First-principles data

* Ga2TeSe (P-6m2), -2% uniaxial strain along [1-100]: r2SCAN+rVV10 calculated band-gap energy 0.6 eV; vs expt.: GaTe0.5Se0.5 (alloy, monoclinic, C2/m): band gap = 1.8 eV (nanostructure, photoluminescence)
* gamma-TiCu, under uniaxial strain of -1.6% in the [100] direction: GGA-PBE volume 14 Å3/atom; vs expt.: unstrained TiCu (P4/nmm): volume = 14.22 Å³/atom (diffraction)
* WCu intermetallic (P4/mmm): SevenNet-l3i5 (machine-learned potential) formation enthalpy 0.5 eV atom⁻¹
* VSnS₂Se₂ (P3m1): LDA mean density of states in a window of roughly ±0.2 eV centred on E_F 0.410 states/eV per atom, spin polarization P close to the Fermi level 65.26 %, maximum local spin moment 1.080 μ_B